Calculations on Sc2Se3 (space group C2/m) with r2SCAN (remark: without LO-TO splitting) yield a top zone-centre optical mode of 304 cm^-1. Calculations on In2Sb (space group P63/mmc) (lattice fixed to that of In2Bi) with MACE-MPA-0 (machine-learned potential) (remark: without LO-TO splitting) yield a top zone-centre optical mode of 87 cm^-1. With PET-OMAD-S (machine-learned potential), we obtain for MnP-type NiSi (biaxial ε∥ = +1%, (100) plane) (remark: without LO-TO splitting) a top zone-centre optical mode of 403 cm^-1. As measured, NiSi (Pnma) has a highest zone-centre phonon of 398 cm⁻¹ (film, Raman scattering at room temperature). Calculations on LaAuSO2 (space group P21) (-1.2% biaxial strain in the (001) plane) with MACE-MPA-0 (machine-learned potential) (remark: doubtful: this method may have relaxed the cell to another structure than the given one; without LO-TO splitting) yield a top zone-centre optical mode of 552 cm^-1. Calculations on Ta2PtPd (space group Cmmm) (+1.5% biaxial strain in the (001) plane, other dimensions held) with PBEsol (remark: without LO-TO splitting) yield a top zone-centre optical mode of 187 cm^-1. Calculations on BiAuNa2 (space group Cmcm) with r2SCAN (remark: without LO-TO splitting) yield a top zone-centre optical mode of 186 cm^-1. Calculations on Sn2GaMgBa (space group I-4m2) with SevenNet-0 (machine-learned potential) (remark: without LO-TO splitting) yield a top zone-centre optical mode of 186 cm^-1. With CAM-B3LYP, we obtain for LuScB2O6 (space group R-3) (+1% uniaxial strain along [0001]) (remark: without LO-TO splitting) a top zone-centre optical mode of 1267 cm^-1. With HISS, we obtain for Ag3Ni2Rh (space group P4/mmm) (remark: doubtful; without LO-TO splitting) a top zone-centre optical mode of 200 cm^-1. With r2SCAN, we obtain for FeMn2CrHf2 (space group C2/m) (remark: doubtful; without LO-TO splitting) a top zone-centre optical mode of 345 cm^-1. With PBEsol, we obtain for Ag2Ba2AsP (space group P-6m2) (remark: without LO-TO splitting) a top zone-centre optical mode of 207 cm^-1. Calculations on cotunnite-type PbBr2 (space group Pnma) with PET-OMAD-S (machine-learned potential) (remark: without LO-TO splitting) yield a top zone-centre optical mode of 141 cm^-1. Calculations on SnZn2SiAs4 (space group I-42m) (under an applied pressure of 1 GPa) with r2SCAN (remark: without LO-TO splitting) yield a top zone-centre optical mode of 415 cm^-1. Calculations on Pd2AuAgSr2Si4 (space group C222) with PBEsol (remark: without LO-TO splitting) yield a top zone-centre optical mode of 361 cm^-1. With r2SCAN, we obtain for Ni4TaHfSi4 (space group Cmmm) (remark: without LO-TO splitting) a top zone-centre optical mode of 545 cm^-1. With PBEsol, we obtain for ErMg3 (space group Fm-3m) (remark: without LO-TO splitting) a top zone-centre optical mode of 228 cm^-1. With PBEsol, we obtain for BeO (space group P63/m) (under an applied pressure of 1.5 GPa) (remark: without LO-TO splitting) a top zone-centre optical mode of 1055 cm^-1. Experiment gives BeO (bromellite, P63mc) at ambient pressure a highest zone-centre phonon of 1097 cm⁻¹ (Raman). With PET-OMat-S+D3(BJ) (machine-learned potential), we obtain for In2Cd2Zn3S8 (space group F222) (-3.6% (001) biaxial strain, out-of-plane dimension fixed) (remark: without LO-TO splitting) a top zone-centre optical mode of 355 cm^-1. Calculations on PbScO2F (space group P21/m) with PBEsol (remark: without LO-TO splitting) yield a top zone-centre optical mode of 549 cm^-1. With Stillinger-Weber (force field), we obtain for ZnCd3STe3 (space group R3m) (remark: without LO-TO splitting) a top zone-centre optical mode of 341 cm^-1. Calculations on AgNiTe2 (space group R-3m) with SevenNet-l3i5 (machine-learned potential) (remark: without LO-TO splitting) yield a top zone-centre optical mode of 144 cm^-1. Calculations on Sn2Eu3Se2Te3 (space group R3m) with MACE-MPA-0 (machine-learned potential) (remark: without LO-TO splitting) yield a top zone-centre optical mode of 137 cm^-1. Calculations on Ba4N2HI (space group R-3m) (+0.75% uniaxial strain along [0001]) with r2SCAN (remark: without LO-TO splitting) yield a top zone-centre optical mode of 706 cm^-1. Calculations on HfTeH2 (space group R-3m) (on the lattice of HfSeH2) with r²SCAN+D3(BJ) (remark: without LO-TO splitting) yield a top zone-centre optical mode of 1404 cm^-1. With PBEsol, we obtain for HgZnSeTe (space group P3m1) (remark: without LO-TO splitting) a top zone-centre optical mode of 212 cm^-1. With PET-OMat-S (machine-learned potential), we obtain for TaZr2HfN4 (space group P2/m) (remark: without LO-TO splitting) a top zone-centre optical mode of 527 cm^-1. With r²SCAN+D3(BJ), we obtain for 4H-SnS2 (+3.6% [0001]/[1-100] shear strain) (remark: without LO-TO splitting) a top zone-centre optical mode of 363 cm^-1. Measurements on unstrained SnS2 (P-3m1) find a highest zone-centre phonon of 339 cm⁻¹ (single crystal, room-temperature far-infrared reflectivity). With PBEsol, we obtain for RbLuO2 (space group R-3m) (remark: without LO-TO splitting) a top zone-centre optical mode of 512 cm^-1. Calculations on ZnLiNO4 (space group I-4) with r2SCAN (remark: without LO-TO splitting) yield a top zone-centre optical mode of 944 cm^-1. With PET-OMat-S (machine-learned potential), we obtain for AlAu2In (space group P4/mmm) (remark: without LO-TO splitting) a top zone-centre optical mode of 215 cm^-1. Calculations on LaYBi2 (space group R-3m) (+0.5% biaxial strain in the (10-10) plane) with r2SCAN (remark: without LO-TO splitting) yield a top zone-centre optical mode of 158 cm^-1. With SevenNet-l3i5+D3(BJ) (machine-learned potential), we obtain for TiSn4S4Se6 (space group P3m1) (remark: without LO-TO splitting) a top zone-centre optical mode of 318 cm^-1.